First-principles data

At the DFT-r2SCAN level, SrAl2Si2 (Pnma) shows a Bader partial charge averaged over Sr sites of 1.42 e, a Bader partial charge averaged over Al sites of 1.76 e and a Bader partial charge averaged over Si sites of -2.47 e. According to DFT-r2SCAN, SmAuSn (P6_3mc, no. 186) has a solar energy absorption of an opaque layer of 48 %, a T_vis of a 10 nm film of 14 %, a hyperbolic bandwidth of 0.00 eV and an interband ε2 averaged over 800–2500 nm of 13. According to DFT-r2SCAN, CoSbS2 (R-3m) has a mean atomic volume of 19 Å^3/atom. At the DFT-r2SCAN level, Cu5Au6In (P2/m, no. 10) shows an interband contribution to ε2 at 3 eV of 8.7 and an interband contribution to ε2 at 5 eV of 4.8. At the r2SCAN + spin-orbit coupling level, Tl6AtBr5 (C2/m, no. 12) shows a r2SCAN+SOC band gap of 1.78 eV. According to DFT-r2SCAN, La2Pd4Ga3Bi (P-4m2, no. 115) has a formation energy per atom of -0.8 eV atom⁻¹. According to DFT-r2SCAN, Nb5As4 (I4/m, no. 87) has a distance between the nearest niobium and arsenic atoms of 2.64 Å. According to DFT-HSE06, AgTeS2O8 (C2/m, no. 12) has a maximum magnitude of the atomic-sphere moment μ(Te) of 0.26 Bohr magnetons. At the DFT-r2SCAN level, Ru2TaSn (I4/mmm, no. 139) shows a CIELAB lightness of 76, a colour parameter a* of -1, a CIE b* of -6 and a CIELAB chroma of 6. At the DFT-r2SCAN level, AgPtPuO6 (P-31c, no. 163) shows a mean atomic volume of 13 Å^3/atom. According to DFT-r2SCAN, Ca3MgPd8 (R3m) has a Bader partial charge averaged over Ca sites of 1.38 e, a Bader partial charge averaged over Mg sites of 1.52 e and a Bader partial charge averaged over Pd sites of -0.71 e. According to r2SCAN+U+rVV10, FeC6O4Cl2·3H2O (C2/c, no. 15) has an elastic tensor component C44 of 7.7 GPa, an elastic tensor component C55 of 26.3 GPa, an elastic tensor component C66 of 11.5 GPa, an elastic tensor component C15 of 11.1 GPa, an elastic tensor component C25 of 0.0 GPa and an elastic tensor component C35 of 23.9 GPa. At the DFT-r2SCAN level, Sc2HfRh (P4/mmm) shows a Bader partial charge averaged over Sc sites of 1.38 e, a Bader partial charge averaged over Hf sites of -0.83 e and a Bader partial charge averaged over Rh sites of -1.93 e. According to DFT-r2SCAN, ZnBeS2 (Pmc2_1, no. 26) has a main component Vzz of the EFG tensor at Zn of -1.38 ×10²¹ V/m², an EFG asymmetry (Zn) of 0.15, a magnitude of the Zn quadrupole coupling constant of 4.06 MHz, a highest NQR transition frequency for Zn of 1.21 MHz, a main component Vzz of the EFG tensor at Be of 0.066 ×10²¹ V/m² and an EFG asymmetry (Be) of 0.92. According to DFT-r2SCAN, Sr2Pt6SbAs (Pmmn, no. 59) has a 5d orbital population per Pt atom (occupied states) of 9.1, an occupied Pt 5d band center relative to the Fermi level of -3.15 eV, a 5s orbital population per Sb atom (occupied states) of 1.6, an occupied Sb 5s band center relative to the Fermi level of -10.57 eV, a 5p orbital population per Sb atom (occupied states) of 3.5 and an occupied Sb 5p band center relative to the Fermi level of -4.26 eV. At the r2SCAN+rVV10 shifted to the HSE06 gap level, CsLi2Cd2Cl7 (I4/mmm, no. 139) shows a direct absorption edge (α = 1 μm⁻¹) of 4.39 eV, a theoretical excess of the optical onset over the energy gap of 0.48 eV, a direct absorption edge (α = 10 μm⁻¹) of 5.71 eV, a linear absorption coefficient (direct transitions, 589 nm) of 0.00 per μm and a photovoltaic efficiency limit of a 0.5 μm film from direct optical transitions of 0.0 %. According to r2SCAN+rVV10, TlCa2PuBr8 (P2/m, no. 10) has a me* (DOS) of 10 m_e, an electron effective density of states (Nc) at 300 K of 8.5e+20 cm⁻³, an energy distance to the next-lowest conduction band with the same spin orientation of 0.02 eV, a separation between the spin-up and spin-down conduction band minima of 1.64 eV, a hole DOS mass mdh of 12 m_e and an effective density of states in the valence band at 300 K of 1.1e+21 cm⁻³. At the DFT-r2SCAN level, 155Gd Mössbauer spectroscopy of Gd2Au2Sn (P4/mbm, no. 127) shows a Gd IS (vs. SmPd3 source) of 0.37 mm/s, a quadrupole coupling eQV_zz at the Gd site of 4.28 mm/s, a main component Vzz of the EFG tensor at Gd of 9.73 ×10²¹ V/m² and an EFG asymmetry (Gd) of 0.99. At the DFT-r2SCAN level, Pd2AuAl2 (P4/mbm, no. 127) shows a small-sphere absorption in water over the 400–700 nm range of 15 μm²/μm³ and a small-sphere absorption in water over the 700–1350 nm range of 8.6 μm²/μm³. At the DFT-r2SCAN level, NdPt2Si2 (P4/nmm, no. 129) shows a reflectivity (450 nm) of 35 %, a reflectivity (550 nm) of 44 %, a reflectivity (633 nm) of 46 % and a reflectivity (650 nm) of 47 %. According to DFT-r2SCAN, PaTi6Sn4 (R-3m, no. 166) has a DOS(EF) of 0.62 per eV per atom. According to r2SCAN+U, Co2In2O7 (I4_1/amd, no. 141) has a band gap pressure coefficient of -4.4 meV/GPa, a theoretical bandgap volume deformation potential αV of 0.97 eV, a theoretical volume deformation potential of the minimum direct band gap of 0.97 eV, a logarithmic volume derivative of the magnetic moment of 1.75 and a bulk modulus under hydrostatic loading of 222 GPa. At the DFT-r2SCAN level, MgGa2SnO6 (R3) shows a Bader partial charge averaged over Mg sites of 1.76 e, a Bader partial charge averaged over Ga sites of 1.99 e, a Bader partial charge averaged over Sn sites of 2.55 e and a Bader partial charge averaged over O sites of -1.38 e. According to DFT-r2SCAN, RbLa2C6O6N6Cl (P63/m) has a bulk modulus B of 59 GPa. At the r2SCAN+U level, Sr3Mn2CmO8 (Amm2, no. 38) shows a formation energy per atom of -2.9 eV atom⁻¹. At the r2SCAN+U level, Ba2ScUO6 (Fm-3m) shows a mean Ba Bader volume of 23.2 Å3, a mean Sc Bader volume of 8.3 Å3, a mean U Bader volume of 14.6 Å3 and a mean O Bader volume of 14.2 Å3. According to r2SCAN+rVV10, Na3AsSe3 (P2_13, no. 198) has a splitting of the top two valence bands of 0.00 eV. According to r2SCAN+rVV10, C10H4Br4N2 (P-1, no. 2) has a mean atomic volume of 15 Å^3/atom. Experimentally, it has a volume of 15.48 Å³/atom (110 K, diffraction). At the DFT-r2SCAN level, CaY2Pd3Al3 (Amm2) shows a mean Ca Bader volume of 13.2 Å3, a mean Y Bader volume of 15.7 Å3, a mean Pd Bader volume of 29.8 Å3 and a mean Al Bader volume of 15.2 Å3. At the DFT-r2SCAN level, ordered LaIn0.8Ga0.2 (P4/mmm, no. 123) shows an interband contribution to ε2 at 3 eV of 9.3 and an interband contribution to ε2 at 5 eV of 5.6. According to DFT-HSE06, KBe2F5 (C2, no. 5) has a theoretical smallest direct band-gap energy Eg,dir of 9.74 eV and a theoretical electronic band gap Eg with SOC included of 9.73 eV. At the DFT-r2SCAN level, Zr2V3Fe (P63/mmc) shows a magnetic moment per atom of 0.0 μ_B/atom.